ZrNbCN (space group Pmm2) by PW91 => DOS within ~0.2 eV of EF 0.782 states/eV per atom, mean carrier speed at the Fermi energy 2.959 10⁵ m/s
WIr (space group P4/mmm) by GGA-PBE => DOS within ~0.2 eV of EF 0.442 states/eV per atom, mean carrier speed at the Fermi energy 7.747 10⁵ m/s
Sn₆O₅Se (space group Amm2) by rev-vdW-DF2 => mass density 6.078 g cm⁻³, ⟨dNN⟩ 2.225 Å, unit-cell edge length a 10.72 Å, b 3.561 Å, c lattice constant 12.47 Å, average distance from the O site to its 5 nearest neighbors 2.455 Å
SnGe7 (space group Pmm2) by GGA-PBE => heat of formation 0.04 eV atom⁻¹
In3GaO6 (space group R3), +2.4% biaxial strain in the (0001) plane by HSEsol => calculated band-gap energy 2.27 eV
RhCo intermetallic (space group R3̄m) by GGA-PBEsol (remark: doubtful) => net spin moment 1.02 μB per atom
nickelous oxide (space group P4₂/mmc), +1% uniaxial strain along [100] by GGA-PBE => volume 10.1 A^3/atom [experiment: unstrained NiO (Fm-3m): volume 9.12 Å³/atom (diffraction)]
Pt₂Ni₂GeSi₃ (space group Pm), +0.5% uniaxial strain along [010] by PET-OMat-S (machine-learned potential) => E(ε) − E(0) 0.040 meV per atom, applied uniaxial stress (σ > 0 for tension) 0.273 GPa